[r2SCAN, for the best-conducting or the mean polarisation] La2ZnBi4 (P-4m2) (remark: above a zero of ε1 at 1.45 eV that is too damped to count): lowest plasmon excitation energy (polarization-averaged or polarized along the best-conducting direction) = 13.08 eV
[HSE06] GeMoO₄ (Cmmm): calculated minimum vertical gap between the valence and conduction bands = 1.57 eV, calculated Eg (with SOC) = 1.44 eV, ρ = 6.35 g/cc
[r2SCAN] V₄Al₂O₉ (P3̄c1) (remark: the magnetic order is undecided): maximum local magnetic moment = 1.49 μB
[r2SCAN+rVV10] InBiSe₃(011̄8) surface (R3m): surface energy per unit area = 0.41 J/m^2
[r2SCAN] SnZr₃O₈ (P1̄): magnetic moment = 0.00 μB/atom
[r2SCAN] Mg₇SiN₆ (Ibam): high-frequency dielectric constant ε∞ (r2SCAN) = 4.84
[HSE06] Sn₄TiO₁₀ (P4̄2₁m): volume = 11.7 Å3/atom
[r2SCAN] Ti₂CdO₅ (Cmcm): compression modulus = 173 GPa
[r2SCAN+U] Ti₂NpO₆ (C2/m): formation energy = -3.48 eV atom⁻¹
[r2SCAN] MnCo3Si4 (R3): magnetic moment = 0.25 μB/atom
[r2SCAN] Cu₄BaAs₂ (R3̄m): formation energy = -0.40 eV atom⁻¹
[r2SCAN] Pt2Au (P-3m1), (0001) surface: surface energy per unit area = 1.32 J/m^2
[r2SCAN] RhRe₃(112̄0) surface (P6₃/mmc): surface energy per unit area = 3.26 J/m^2
[r2SCAN] Sr3Lu4O9 (R3): shear modulus = 57 GPa, Young's modulus (Y) = 150 GPa
[r2SCAN] Sn₂MgO₅ (Cmcm): formation energy = -2.09 eV atom⁻¹
[r2SCAN] HfLa₄N₅ (C2/m): ρ = 7.92 g/cc, formation energy ΔEcp relative to the most competing phases = 33 meV atom⁻¹, cohesive energy Ec = 6.20 eV atom⁻¹, N(EF) = 0.18 per eV per atom
[HSE06] Ba2YInSe5 (Cmc21): calculated minimum vertical gap between the valence and conduction bands = 2.04 eV, calculated Eg (with SOC) = 1.92 eV; vs experimental value: band gap = 2.31 eV (powder, diffuse reflectance)
[PBEsol] TaTi (P4/nmm), wavelength: 555, thickness: 200: b* (yellowness/blueness) = 0.0, C* value in CIELAB colour space = 4, fraction of incident solar radiation absorbed by a flat surface = 33 %, T_vis (daylight, 200 nm thick film) = 0.00 %, spectral width of the hyperbolic region = 0.00 eV, polarization-dependent reflectance difference (555 nm) = 0 points
[HSE06] HgCdTeSe (R3m): calculated minimum vertical gap between the valence and conduction bands = 0.40 eV
[strained cells' levels (r2SCAN, without spin-orbit coupling)] gamma-GeTe: conduction-band deformation potential = 3.8 eV
[r2SCAN] RaP₈ (P1̄): ρ = 3.76 g/cc, formation energy ΔEcp relative to the most competing phases = 12 meV atom⁻¹, cohesive energy Ec = 3.55 eV atom⁻¹
[r2SCAN] Mg₄Sb₂O₉ (P3̄c1): highest principal lattice thermal conductivity (LTC) at 300 K from an r2SCAN phonon BTE calculation = 11.30 W/mK
[r2SCAN+rVV10] NbO₂ (P2₁/c): ρ = 5.94 g/cc, formation energy ΔEcp relative to the most competing phases = -40 meV atom⁻¹, cohesive energy Ec = 7.00 eV atom⁻¹; vs experimental value: NbO2 (I41/a): density = 5.9 g/cm³ (single crystal, 293 K); NbO2 (tetragonal, I41/a): cohesive energy = 6.9272 eV per atom (0 K)
[Boltzmann equation in r2SCAN] RuBaTeO₆ (P312): relative coherence contribution to the lattice thermal conductivity at 300 K (BTE, r2SCAN) = 3.92 %, mean fractional phonon linewidth at T = 300 K from r²SCAN Boltzmann transport calculations = 1.65 %